DFT results

DFT-HSE06 run on Mg3PbSeTe3 (No. 25) finished: electron effective mass = 0.46 m_0
MACE-MPA-0 (machine-learned potential) run on NiRu2Nb (No. 123) finished: elastic constant C44 = 128.8 GPa, Poisson's ratio (Voigt–Reuss–Hill average) = 0.324, polycrystalline longitudinal sound velocity = 6.143 km/s, aggregate shear-wave velocity VS = 3.137 km/s, ΘD (elastic) = 433.6 K
PET-MAD-S 1.6 (machine-learned potential) run on CuPd3 (No. 139) finished: lowest Γ-point phonon frequency excluding acoustic modes (imaginary reported as negative) = 136.5 1/cm
WC run on SrHN (No. 107) finished: formation energy = -0.95 eV/atom
PET-OMAD-S (machine-learned potential) run on PbLi2GeS4 (No. 121), uniaxial strain ε = -1.2% along [001] finished: mean atomic volume = 20.2 Å³/atom
rev-vdW-DF2 run on MgLaPt2Al2 (P-3m1) finished: formation energy = -0.93 eV/atom
DFT-PBEsol run on Ni4AlCa (No. 216), keeping the CaMgNi4 lattice (remark: without LO-TO splitting) finished: top zone-centre optical mode = 308 1/cm
N12 run on half-Heusler FeTiTe finished: calculated energy gap = 0.98 eV
MACE-MPA-0+D3(BJ) (machine-learned potential) run on InGaO3 (Cmc21), +0.75% uniaxial strain along [100] finished: lowest Γ-point phonon frequency excluding acoustic modes (imaginary reported as negative) = 70.61 1/cm
DFT-r2SCAN run on CsLuSe2 (P-3m1) finished: lowest Γ-point phonon frequency excluding acoustic modes (imaginary reported as negative) = 50.67 1/cm, lattice thermal conductivity (κxx + κyy + κzz)/3 at room temperature = 2.462 W/(m·K), basal-plane (⊥ c) lattice thermal conductivity at room temperature = 2.889 W/(m·K), c-axis phonon thermal conductivity κph at room temperature = 1.608 W/(m·K), orientation-averaged phonon thermal conductivity at room temperature for isotopically pure material = 2.483 W/(m·K)
TPSS run on Ba2TaNbO6 (Fm-3m) (remark: doubtful: it includes the strain energy of another functional's geometry) finished: energy of mixing ΔE_mix (reference states: BaNbO3 and BaTaO3, both in space group Pm-3m) = -11.44 meV atom⁻¹
MACE-MPA-0 (machine-learned potential) run on Lu2TeH4 (No. 166) finished: elastic constant C44 = 49.23 GPa, Poisson's ratio (Voigt–Reuss–Hill average) = 0.216, polycrystalline longitudinal sound velocity = 4.088 km/s, aggregate shear-wave velocity VS = 2.460 km/s, ΘD (elastic) = 348.8 K
DFT-PBEsol run on A15 IrNb3 finished: mean atomic volume = 16.7 Å³/atom; vs lab value: volume = 16.89 Å³/atom (diffraction)
DFT-PBEsol run on ordered Ge0.4Si0.6 (No. 160) finished: formation energy = 0.01 eV/atom
DFT-r2SCAN run on Ir3Ru3V2 (No. 187) finished: calculated energy gap = 0.00 eV
DFT (LDA) run on orthorhombic SiS2 (Ibam), +3% uniaxial strain along [100], other dimensions held (remark: doubtful: it relaxed to a cell whose proportions differ from the given one's by over 8%; without LO-TO splitting) finished: top zone-centre optical mode = 622 1/cm; vs lab value: unstrained SiS2 (bulk chain structure of edge-sharing tetrahedra, Ibam): highest zone-centre phonon = 630 cm⁻¹ (Raman)
DFT (LDA) run on Al2NiLa (No. 63) finished: formation energy = -0.59 eV/atom
AM05 run on silver(I) perrhenate (AgReO4) (No. 82) (remark: doubtful: it includes the strain energy of another functional's geometry) finished: formation energy = -1.21 eV/atom; vs lab value: AgReO4 (I41/a): formation enthalpy = -176 kcal/mol (298 K)
DFT-HSE06 run on Sc2SeO (R-3m) finished: formation energy = -2.21 eV/atom
DFT-PBEsol run on NaKCsP (No. 164) (remark: doubtful: it relaxed to a cell whose proportions differ from the given one's by over 8%) finished: elastic constant C13 = 7.85 GPa, elastic constant C33 = 6.84 GPa, elastic constant C44 = 9.58 GPa, Poisson's ratio (Voigt–Reuss–Hill average) = 0.210, polycrystalline longitudinal sound velocity = 2.713 km/s, aggregate shear-wave velocity VS = 1.643 km/s
DFT-r2SCAN run on ZrHfC (No. 156) finished: a = 3.304 Å, c-axis lattice parameter = 5.380 Å, density = 9.199 g/cm³, mean nearest-neighbour distance = 2.282 Å
MACE-MPA-0 (machine-learned potential) run on GaMgAsO (No. 29) finished: formation energy = -1.32 eV/atom
DFT (LDA) run on Zn2MgSrGe2 (No. 164), -0.8% isotropic strain within the (0001) plane finished: DOS within ~0.2 eV of EF = 0.173 states/eV per atom
DFT (LDA) run on BiAgOSe (No. 129) finished: formation energy = -0.80 eV/atom